Calculated properties

According to TPSS, cubic Al₄SbAs₃ (space group P4̄3m, No. 215) has a mean atomic volume of 24.8 A^3/atom.
At the rev-vdW-DF2 level, monoclinic BiSb₃Se₂Te₄ (space group Cm, No. 8) shows a mean atomic volume of 32.3 A^3/atom.
At the DFT (PBEsol) level, tetragonal Ge₅Sn (space group I4̄m2, No. 119) (-0.75% [001] uniaxial strain) shows a mean atomic volume of 24.7 A^3/atom.
According to DFT (r2SCAN), trigonal Nb₄CAs₃ (space group P3m1, No. 156) has a mean atomic volume of 16.1 A^3/atom.
According to DFT (LDA), monoclinic chromium(II) bromide (space group C2/m, No. 12) (remark: not the ground state) has a mean atomic volume of 23.6 A^3/atom.
At the DFT (r2SCAN) level, tetragonal SnGePb₆ (space group P4̄2m, No. 111) shows a mean atomic volume of 38.5 A^3/atom.
According to MACE-MPA-0+D3(BJ) (machine-learned potential), tetragonal copper(I) vanadate (space group I4̄2m, No. 121) has a mean atomic volume of 11.9 A^3/atom.
At the GFN1-xTB (tight binding) level, trigonal SnBi₄Te₇ (space group P3̄m1, No. 164) ((0001)-plane biaxial strain: -0.75%) shows a mean atomic volume of 29.3 A^3/atom.
According to DFT (PBEsol), ScAlO3 (space group C2/m) (-1.6% biaxial strain in the (001) plane) has a mean atomic volume of 11.0 A^3/atom. When unstrained ScAlO3 (Pnma) is measured, the volume is 9.30 Å³/atom (diffraction).
According to DFT (r2SCAN), monoclinic Y₂HfGeO₇ (space group Cm, No. 8) (under 2.5 GPa) has a mean atomic volume of 12.2 A^3/atom.
According to DFT (PBEsol), orthorhombic tridymite (silica) (space group C222₁, No. 20) has a mean atomic volume of 15.3 A^3/atom. In the lab, it shows a volume of 15.08 Å³/atom (diffraction).
At the rigid-ion Morse (force field) level, layered perovskite strontium orthotitanate (under 8 GPa) shows a mean atomic volume of 13.1 A^3/atom. As measured, Sr2TiO4 (I4/mmm) at ambient pressure has a volume of 13.58 Å³/atom (diffraction).
According to PET-OMAD-S (machine-learned potential), cubic KLaZrTiO₆ (space group F4̄3m, No. 216) has a mean atomic volume of 12.9 A^3/atom.
At the MACE-MPA-0+D3(BJ) (machine-learned potential) level, monoclinic HfZrSn₂S₈ (space group C2/m, No. 12) (-0.5% [010] uniaxial strain) shows a mean atomic volume of 22.9 A^3/atom.
At the PBE+U level, orthorhombic KScNiF₆ (space group Imma, No. 74) shows a mean atomic volume of 16.8 A^3/atom.
At the DFT (LDA) level, orthorhombic Cd₄HgS₅ (space group Imm2, No. 44) shows a mean atomic volume of 24.5 A^3/atom.